{"compound": "orthorhombic Tm3Ga2Ge3", "space_group": "Cmcm, no. 63", "method": "a learned potential, Reuss's bound at 300 K, on a structure that the potential relaxed and DFT didn't", "Reuss-averaged bulk modulus B_R at 300 K (ML potential) [GPa]": 81.1}
{"compound": "smirnite (Bi2O2(TeO3))", "method": "HSE", "calculated minimum direct band gap [eV]": 3.22, "calculated band-gap energy (incl. SOC) [eV]": 3.14, "experiment": "band gap = 3.21 eV"}
{"compound": "hexagonal Th5Ge3", "space_group": "P63/mcm, no. 193", "method": "r²SCAN", "current spin polarization (I_maj − I_min)/(I_maj + I_min) [%]": 0.0, "smallest principal value of the plasma frequency tensor [eV]": 2.44, "maximum plasma frequency over all directions [eV]": 3.60, "ρ × λ [10⁻¹⁶ Ω m²]": 25.8, "resistivity times electron mean free path along the axis where the product is smallest [10⁻¹⁶ Ω m²]": 17.0, "resistivity–mean free path product along the least favorable axis [10⁻¹⁶ Ω m²]": 34.9}
{"compound": "orthorhombic CsNaAu2Te2", "space_group": "Ibam, no. 72", "method": "vdW-DF3-opt2", "ρ [g cm⁻³]": 6.34, "formation energy with respect to competing phases [meV atom⁻¹]": 44}
{"compound": "tetragonal BaSnTeS", "space_group": "P4mm, no. 99", "method": "r2SCAN+rVV10 with independent particles and HSE06's gap", "high-frequency dielectric constant ε_∞ in the independent-particle approximation": 15.38, "spread of the absorption onset energy E_onset between polarisations [eV]": 0.39, "photovoltaic efficiency limit for an absorber thickness of 500 nm [%]": 23.2, "α at λ = 589 nm [per μm]": 76.05}
{"compound": "orthorhombic Pd2B", "space_group": "Pnnm, no. 58", "method": "r2SCAN, for the best-conducting or the mean polarisation", "remark": "above a zero of ε1 at 1.98 eV that is too damped to count", "energy of the lowest-lying plasmon mode for the most conducting or the mean polarization [eV]": 20.27}
{"compound": "orthorhombic DyBO3", "space_group": "P212121, no. 19", "method": "r²SCAN", "clamped-ion dielectric permittivity ε(∞)": 3.24, "frequency of the softest optical mode at the Brillouin-zone center [cm^-1]": 78, "max. Gamma-point phonon frequency (incl. LO/TO splitting) [cm^-1]": 1406}
{"compound": "monoclinic In2(CN2)3", "space_group": "C2/m, no. 12", "method": "a calculation of effective masses (r2SCAN on HSE06's structure, without spin-orbit coupling)", "m_h* along the lightest direction [m0]": 1.08, "hole effective mass in the heaviest direction [m0]": 2.79, "energy separation between the highest and second-highest valence bands at the VBM k-point [eV]": 0.03, "minimum vertical separation between the two lowest conduction bands near the CBM (r2SCAN) [eV]": 1.09, "smallest separation ΔE_min to the next band for near-edge hole states [eV]": 0.00}
{"compound": "rhombohedral NaPaO3", "space_group": "R-3, no. 148", "method": "GGA-PBEsol", "calculated minimum direct band gap [eV]": 3.58}
{"compound": "tetragonal NH4CuCl2", "space_group": "I-4, no. 82", "method": "r2SCAN+D4", "net magnetic moment μ [μB per atom]": 0.00}
{"compound": "hexagonal SrAgSi", "space_group": "P63/mmc, no. 194", "method": "r²SCAN", "ρ [g cm⁻³]": 4.91, "formation energy with respect to competing phases [meV atom⁻¹]": 96, "electronic density of states at the Fermi level N(E_F) [per eV per atom]": 0.87}
{"compound": "monoclinic CuBr2Cl5", "space_group": "P2/c, no. 13", "method": "r2SCAN+rVV10", "net magnetic moment μ [μB per atom]": 0.00}
{"compound": "monoclinic Na2MoO3S", "space_group": "P21/m, no. 11", "method": "r²SCAN", "clamped-ion dielectric permittivity ε(∞)": 3.08}
{"compound": "tetragonal Na2CuH4", "space_group": "I4/mmm, no. 139", "method": "a learned potential, which relaxed it where DFT didn't", "MLIP-relaxed volume [Å3/atom]": 10.07, "formation energy (MLIP relaxation, no DFT) [eV/atom]": -0.013, "E_hull (ML potential only, no DFT relaxation) [meV atom⁻¹]": 147}
{"compound": "orthorhombic CuGaSeS", "space_group": "I212121, no. 24", "method": "HSE", "calculated energy band gap [eV]": 1.74, "experiment": "CuGaSeS (I-42d): optical gap = 1.92 eV (temperature not clearly stated, probably 77 K, absorption)"}
{"compound": "CuTaBr3Cl3", "space_group": "R3", "method": "HSE", "calculated energy band gap [eV]": 2.05}
{"compound": "monoclinic LiZr2N3", "space_group": "C2/m, no. 12", "system": "gap: HSE06, wavelength: 589, thickness: 500", "method": "PBE with spin-orbit coupling, by independent particles and with the shift to HSE06's gap, where absorption reaches 1 per μm", "remark": "by direct transitions alone, 0.76 eV above the indirect gap", "photon energy at which the absorption coefficient reaches 1 μm⁻¹ with spin-orbit coupling [eV]": 2.23}
{"compound": "cubic YPt2", "space_group": "Fd-3m, no. 227", "method": "r²SCAN", "ρ [g cm⁻³]": 14.23, "cohesive energy [eV/atom]": 6.33, "electronic density of states at the Fermi level N(E_F) [per eV per atom]": 0.45}
{"compound": "LiZrS2", "space_group": "R-3m", "method": "r2SCAN+rVV10", "formation energy from the elements [eV/atom]": -1.77}
{"compound": "monoclinic TaC2O4", "space_group": "Cm, no. 8", "method": "r2SCAN+rVV10", "average volume per atom [Å3/atom]": 14.5}
{"compound": "cubic K2Sn2O3", "space_group": "I213, no. 199", "system": "temperature: 300", "method": "Boltzmann equation in r2SCAN+rVV10", "BTE-calculated mean phonon thermal conductivity κ_ph at 300 K using the r²SCAN functional [W m-1 K-1]": 1.56, "minimum over directions of the lattice thermal conductivity κ_l at 300 K from r2SCAN Boltzmann transport [W m-1 K-1]": 1.56, "κ_L,max/κ_L,min at 300 K (r2SCAN, BTE)": 1.00}
{"compound": "trigonal LiMg4Sn2B6", "space_group": "P-3m1, no. 164", "method": "r2SCAN with the coupling to phonons", "Sommerfeld constant γ from r2SCAN [mJ/(mol K²)]": 13.52}
{"compound": "orthorhombic Li2TeO3", "space_group": "Cmc21, no. 36", "method": "r2SCAN+rVV10, for one domain at 0 K", "magnitude of the longitudinal piezoelectric coefficient d_33 along c [pC/N]": 66.0}
{"compound": "CrB-type ThRu", "method": "r2SCAN, from the optical spectrum", "Drude plasma energy ħω_p [eV]": 4.27}
{"compound": "LiRhF4", "space_group": "I41md", "method": "r²SCAN", "formation energy from the elements [eV/atom]": -2.29}
{"compound": "orthorhombic SbSeI", "space_group": "Pnma, no. 62", "method": "evGW0", "calculated energy band gap [eV]": 2.27, "experiment": "band gap = 1.66 eV"}
{"compound": "Zr5Sn3", "space_group": "P63/mcm", "method": "a learned potential, quasi-harmonic to first order, on a structure that the potential relaxed and DFT didn't", "orientationally averaged coefficient of linear thermal expansion α at 300 K from a machine-learned interatomic potential [10⁻⁶/K]": 8.0, "average coefficient of linear thermal expansion between 300 and 1000 K from a machine-learned interatomic potential [10⁻⁶/K]": 8.3, "Grüneisen parameter γ at 300 K (MLIP)": 1.55, "thermal pressure coefficient at 300 K from a machine-learning potential [MPa/K]": 2.74, "a-axis CTE at 300 K (MLIP) [10⁻⁶/K]": 6.2, "linear thermal expansivity parallel to b at T = 300 K (machine-learned force field) [10⁻⁶/K]": 6.2}
{"compound": "orthorhombic Na2SiO3", "space_group": "Cmc21, no. 36", "system": "no spin", "method": "r²SCAN", "ρ [g cm⁻³]": 2.65, "cohesive energy [eV/atom]": 5.11, "experiment": "Na2SiO3 (Cmc21): density = 2.61 g/cm³ (298 K)"}
{"compound": "rhombohedral Li2MoO3(TeO3)", "space_group": "R3, no. 146", "method": "HSE", "calculated energy band gap [eV]": 3.77}
{"compound": "tetragonal TlPbTe2F2", "space_group": "P4mm, no. 99", "method": "r2SCAN+rVV10, for the best-conducting or the mean polarisation", "remark": "above a zero of ε1 at 2.99 eV that is too damped to count", "energy of the lowest-lying plasmon mode for the most conducting or the mean polarization [eV]": 11.35}
{"compound": "rhombohedral NaNbTe2", "space_group": "R3m, no. 160", "method": "r2SCAN+rVV10", "formation energy from the elements [eV/atom]": -0.76}
{"compound": "trigonal CaAl2TaN4", "space_group": "P-3m1, no. 164", "method": "r2SCAN+rVV10", "energy width ΔE of the transparent range above the lowest plasmon resonance [eV]": 1.00, "spectral width of the hyperbolic region [eV]": 1.40, "chroma √(a*² + b*²)": 16, "CIE L*": 43, "redness (a*)": -3, "colour coordinate b*": -15}